DFT results

[DFT (r2SCAN)] FeCoSi in P63/mmc, #194: total magnetic moment per atom = 1.1 μB per atom
[r2SCAN+rVV10] KH3C2O6 in R-3, #148: D_calc = 2.09 g/cm^3, energy above the convex hull of competing phases = 11 meV atom⁻¹, cohesive energy per atom = 4.80 eV/atom
[DFT (r2SCAN)] lanthanum yttrium oxide in R3c, #161: D_calc = 5.82 g/cm^3, energy above the convex hull of competing phases = 30 meV atom⁻¹, cohesive energy per atom = 7.06 eV/atom
[r2SCAN+U] MnPdF4 in P-421m: maximum atomic magnetic moment μ_max = 4.23 μB, net magnetization = 0.00 T, E(lowest non-FM order) − E(FM) = -7 meV per magnetic atom
[hybrid DFT (HSE06)] lithium orthovanadate in P-43m, #215: calculated E_g (direct) = 6.37 eV; vs lab value: Li3VO4 (Pmn21): optical gap = 3.87 eV (single crystal, UV-visible transmission edge)
[r2SCAN+rVV10] nickel iodide in Fd-3m, #227: D_calc = 5.99 g/cm^3, energy above the convex hull of competing phases = -177 meV atom⁻¹, cohesive energy per atom = 2.94 eV/atom; vs lab value: NiI2 (R-3m): cohesive energy = 2.48 eV per atom (heats of formation); NiI2 (hexagonal, R-3m): density = 5.83 g/cm³
[r2SCAN+U] FrFeSn2O6 in P-1, #2: maximum atomic magnetic moment μ_max = 3.98 μB, net magnetization = 0.00 T, E(lowest non-FM order) − E(FM) = -5.7 meV per magnetic atom
[hybrid DFT (HSE06)] sodium metaborate in R-3c, #167: calculated E_g (direct) = 4.84 eV, D_calc = 1.56 g/cm^3, energy above the convex hull of competing phases = 58 meV atom⁻¹; vs lab value: NaBO2 (hexagonal, R-3c): density = 2.464 g/cm³
[DFT (PBE)] SiB3O6 in C2: E_f = -2.4 eV/atom
[DD-r2SCANH] AlP3O9 in I-42d: offset of the lowest direct gap above the band gap computed with DD-r²SCANH = 0.00 eV
[DFT (r2SCAN)] LiBaBr3 in P-62c, #190: D_calc = 4.48 g/cm^3, energy above the convex hull of competing phases = 49 meV atom⁻¹, cohesive energy per atom = 3.70 eV/atom
[DFT (r2SCAN)] Na2NbF6 in P42/mnm: E_f = -3.2 eV/atom